Task: estimate the DFT-HSE06 result for GaMoY (P4/nmm).
Answer: cell volume per atom 20 A^3/atom

Q: What does SevenNet-0+D3(BJ) (machine-learned potential) give for ZnCdMg4O6 (C2/m)?
A: The cell volume per atom is 10 A^3/atom.

Task: estimate the HSE03 result for Ti4MoNi (P4/mmm).
Answer: cell volume per atom 15 A^3/atom

Task: estimate the r²SCAN+rVV10 result for NiRuCa2Ge2 (P-4m2).
Answer: cell volume per atom 19 A^3/atom

Task: estimate the DFT (LDA) result for Zr3S4Te2 (P3m1).
Answer: cell volume per atom 23 A^3/atom

Q: What does SG4 give for Al2ZnCu4Ti (P4/mmm)?
A: The cell volume per atom is 13 A^3/atom.

Task: estimate the SevenNet-0 (machine-learned potential) result for Zr6Cr3NiIr2 (Cmmm).
Answer: cell volume per atom 17 A^3/atom

Q: What does DFT-PBEsol give for CuTi3 (P4/mmm)?
A: The cell volume per atom is 15 A^3/atom.
In experiments on it, the volume is 15.53 Å³/atom (diffraction).

Q: What does MACE-MPA-0 (machine-learned potential) give for inverse perovskite Ba3PbO (Pm-3m)?
A: The cell volume per atom is 34 A^3/atom.
In the lab, Ba3PbO (Pm-3m) shows a volume of 32.54 Å³/atom (diffraction).

Task: estimate the DFT-HSE06 result for Sn2Rh2CaSr (Imma).
Answer: cell volume per atom 25 A^3/atom

Task: estimate the HSE12+SOC result for CuKCl2 (I-42d).
Answer: cell volume per atom 25 A^3/atom

Task: estimate the LDA+U result for TiLi2N2 (P-3m1).
Answer: cell volume per atom 8 A^3/atom

Task: estimate the DFT-PBEsol result for Hf3SnO8 (Immm).
Answer: cell volume per atom 12 A^3/atom

Task: estimate the DFT-r2SCAN result for AlGaAsSb (P3m1) (under biaxial strain of -2.4% in the (0001) plane).
Answer: cell volume per atom 25 A^3/atom

Task: estimate the PET-OMat-S (machine-learned potential) result for AuSr2P (Fm-3m).
Answer: cell volume per atom 27 A^3/atom

Task: estimate the MACE-MPA-0 (machine-learned potential) result for Ta2Si (P-3m1) (under biaxial strain of -2% in the (10-10) plane).
Answer: cell volume per atom 17 A^3/atom